Simulation summary

1. SrScSi4N7 (P63mc): r2SCAN refractive index for light polarized perpendicular to the c axis 2.215, refractive index for light polarized along the c axis 2.217
2. Cu<sub>6</sub>TaNbS<sub>8</sub> (#115): r2SCAN refractive index for light polarized perpendicular to the c axis 2.442, refractive index for light polarized along the c axis 2.443
3. SrLaGaO<sub>4</sub> (#107): r2SCAN refractive index for light polarized perpendicular to the c axis 2.039, refractive index for light polarized along the c axis 2.078; vs measured: SrLaGaO4 (alloy, I4/mmm): refractive index = 2.0189 (in the basal plane, ellipsometry at 488 nm), refractive index = 2.053 (along c, ellipsometry at 488 nm)
4. Bi2ScInO6 (R3): r2SCAN refractive index for light polarized perpendicular to the c axis 2.340, refractive index for light polarized along the c axis 2.265